Within HSEsol, S$_{4}$TaTl$_{3}$ (I$\bar{4}$3m, No. 217) is found to have a cell parameter a of 7.630 Å. Experiment gives S4TaTl3 (I-43m) a = 7.67 Å (diffraction).
Within r²SCAN+rVV10, NaCaB5O6(OH)6·5H2O (P-1) is found to have a C33 of 70.8 GPa, a C44 of 19.3 GPa and a C66 of 13.7 GPa.
Within DFT (r2SCAN), tin tetrafluoride (I4/mmm, No. 139) is found to have a formation energy of -2.62 eV per atom. Experimentally, it has a formation enthalpy of -1171 kJ/mol, or -2.428 eV/atom.
Within PBE+U, helvine (Be$_{3}$Mn$_{4}$O$_{12}$SSi$_{3}$) is found to have a cell parameter a of 8.385 Å. Measurements on it find a = 8.25 Å (helvine).
Within PBEsol, harmonic, on the crystal relaxed again in that, 1T-platinum(IV) sulfide (remark: relaxed again to a c axis 7% shorter than its ground state's; without LO-TO splitting) is found to have a top zone-centre optical mode of 327 cm-1. In the lab, PtS2 (P-3m1) shows a highest zone-centre phonon of 343 cm⁻¹ (film, Raman).
aluminum antimonide was studied in vdW-DF2, where its longitudinal sound speed c$_{l}$ equals 4.48 km/s, its v$_{T}$ equals 2.67 km/s and its characteristic Debye temperature Θ equals 275 K. In the lab, AlSb (F-43m) shows a longitudinal speed of sound of 4.85 km/s (298 K), a transverse speed of sound of 2.84 km/s and a Debye temperature of 292 K (referred to 0 K).
Al$_{5}$Co$_{2}$ (P6$_{3}$/mmc, No. 194) was studied in BLYP, where its longitudinal sound speed c$_{l}$ equals 6.99 km/s, its v$_{T}$ equals 4.10 km/s and its characteristic Debye temperature Θ equals 557 K. Experimentally, it has a Debye temperature of 601 K (single crystal, calorimetric, relaxation calorimetry).
Within LAK, α-zirconium is found to have a cell parameter a of 3.315 Å and a unit-cell edge length c of 5.239 Å. In experiments on Zr (P63/mmc), a = 3.232, c = 5.147 Å (alpha, close-packed hexagonal).
Within OFR2, orthorhombic germanium(IV) sulfide (Fdd2, No. 43) is found to have a theoretical E$_{gap}$ of 2.47 eV. As measured, GeS2 (phase not stated) has a band gap of 3.4 eV.
δ-Y2S3 (P21/m) was studied in DFT (r2SCAN), where its cell parameter a equals 10.199 Å and its unit-cell edge length c equals 17.642 Å.
CdI2-type zirconium diselenide was studied in DFT (PBEsol), where its formation energy equals -1.34 eV per atom.
Within DFT (PBE), hexagonal vanadium disilicide is found to have a longitudinal sound speed c$_{l}$ of 8.95 km/s, a v$_{T}$ of 5.64 km/s and a characteristic Debye temperature Θ of 790 K. Measurements on it find a longitudinal speed of sound of 8.76 km/s (by ultrasonic measurement), a transverse speed of sound of 5.54 km/s (by ultrasonic measurement) and a Debye temperature of 665 K (calorimetric, low-temperature specific heat).
Within HSE06+D3, Nb$_{2}$O$_{15}$Pb$_{2}$Se$_{4}$ (C2/c, No. 15) is found to have a theoretical E$_{gap}$ of 3.90 eV. Experiment gives Nb2O15Pb2Se4 (monoclinic) a band gap of 3.15 eV.
Within PBE+D3, Hg$_{3}$Te$_{4}$Tl$_{2}$ (C2/c, No. 15) is found to have a formation energy of -0.16 eV per atom.
ISSc (Pmmn, No. 59) (on the r2SCAN+rVV10 structure) was studied in HSE06 with spin-orbit coupling, where its theoretical direct gap E$_{g}$^dir equals 2.57 eV.
CdEuGeSe$_{4}$ (Ama2, No. 40) was studied in r²SCAN+D4, where its local spin moment on Eu equals 6.86 μB.
antimony telluroiodide (C2/m, No. 12) was studied in SCAN, where its formation energy equals -0.20 eV per atom. Measurements on it find a formation enthalpy of -55.9 kJ/mol, or -0.193 eV per atom (at 298 K, by electromotive force measurements).
Within r²SCAN+D4, tetragonal strontium molybdate (remark: the highest polar mode's) is found to have a TO(Γ) frequency of 813 cm-1.
alpha-strontium metasilicate (C2/c, No. 15) was studied in r²SCAN+D4, where its formation energy equals -3.30 eV per atom. Experimentally, it has a formation enthalpy of -1633 kJ/mol (298 K, Kubaschewski's thermochemical tables).
C54 titanium disilicide (Fddd, No. 70) was studied in vdW-DF3-opt2, where its volume per atom equals 14.1 Å^3/atom. In experiments on it, the volume is 14.14 Å³/atom (diffraction).
Within rVV10, monoclinic KClO3 (P21/m) is found to have a theoretical direct gap E$_{g}$^dir of 5.16 eV. When it is measured, the band gap is 8.0 eV (reflection and photoemission yield spectra).
O3-LiO$_{2}$V was studied in SCAN, where its volume per atom equals 8.8 Å^3/atom.
zinc-blende InAs (F-43m) was studied in DFT (LDA), where its longitudinal sound speed c$_{l}$ equals 4.12 km/s, its v$_{T}$ equals 2.21 km/s and its characteristic Debye temperature Θ equals 242 K. When it is measured, the longitudinal speed of sound is 4.35 km/s, the transverse speed of sound is 2.35 km/s and the Debye temperature is 249 K (sphalerite).
In$_{4}$P$_{6}$S$_{18}$ (P2$_{1}$/c, No. 14) was studied in HSE06+D3, where its formation energy equals -0.47 eV per atom.